First-principles data

| crystal | space group | case | method | remark | result | expt. |
|---|---|---|---|---|---|---|
| monoclinic ordered PtGe0.375Si0.625 | Pm, #6 | - | PET-MAD-S 1.6 (machine-learned potential) | without LO-TO splitting | highest Γ-point phonon frequency 376 cm-1 | - |
| NiAs-type manganese(II) selenide | - | - | PBE | - | atomic volume 19 A^3/atom | MnSe (P63mc): volume 24.70 Å³/atom (diffraction) |
| rhombohedral Fe3PdPt3 | R3, #146 | at the lattice parameters of Co3PdFe3 | PBEsol | - | average nearest-neighbour interatomic distance 2.474 Å; avg. NN distance at the Pt site (12 neighbors) 2.543 Å | - |
| trigonal ordered InSe0.25S0.75 | P3m1, #156 | - | PBE+D3(BJ) | - | harmonic average of the effective mass of holes over crystal directions 0.224 m_0; VRH shear modulus G 15.73 GPa; Hill-averaged Young's modulus 40.01 GPa; elastic modulus C11 70.80 GPa; elastic modulus C12 23.34 GPa | - |
| orthorhombic GeNbCSn | Pmm2, #25 | - | PET-OMat-S (machine-learned potential) | doubtful: it relaxed to a cell whose proportions differ from the given one's by over 8% | bulk elastic modulus 79 GPa | - |
| CdCl2-type nickel(II) chloride | - | (0001) biaxial strain, ε = -2% | rev-vdW-DF2 | - | frequency of the lowest Γ-point optical mode (negative values denote imaginary frequencies) 170.8 cm-1 | - |
| HfVNb2N4 | Pmm2 | - | optB88-vdW | doubtful: it includes the strain energy of another functional's geometry | formation energy from the elements -1.4 eV per atom | - |
| trigonal selenium | - | under uniaxial strain of -1% in the [11-20] direction | GLLB-SC | - | me* 0.22 m_0 | - |
| hexagonal ordered Ge0.75Si0.25 | P-6m2, #187 | +2% [0001] uniaxial strain, lateral dimensions fixed | LDA | without LO-TO splitting | highest Γ-point phonon frequency 447 cm-1 | - |
| CrAgP2Se6 | - | 2D form, uniaxial ΔL/L0 = +2.4% along the in-plane direction orthogonal to a shortest lattice vector | HSE06 | - | calculated energy band gap 1.8 eV | - |
| trigonal Sn2ZnNi | P-3m1, #164 | - | PET-OMat-S (machine-learned potential) | - | frequency of the lowest Γ-point optical mode (negative values denote imaginary frequencies) 98.74 cm-1 | - |
| monoclinic ordered Na0.5Li0.5AlO2 | Pc, #7 | - | WC | - | calculated energy band gap 4.0 eV | - |
| hexagonal Zn3YC2 | P6/mmm, #191 | - | revPBE | - | density of states N(E) averaged over approximately EF ± 0.2 eV 0.416 states/eV per atom | - |
| orthorhombic arsenic(V) oxide | Fdd2, #43 | (100) biaxial strain, ε = -1.2% | LDA | - | me* 0.64 m_0 | - |
| trigonal copper gallium disulfide | P3m1, #156 | ε_biax = -4.5% in the (0001) plane, all other strains zero | PBE | - | average nearest-neighbour interatomic distance 2.222 Å; shortest Cu–neighbor distance in the first coordination shell 2.226 Å; largest Cu–ligand distance in the first coordination shell 2.247 Å | - |
| orthorhombic NiPdPtFe | Pmmm, #47 | (010) biaxial strain, ε = -1.5% | SevenNet-l3i5 (machine-learned potential) | - | atomic volume 14 A^3/atom | - |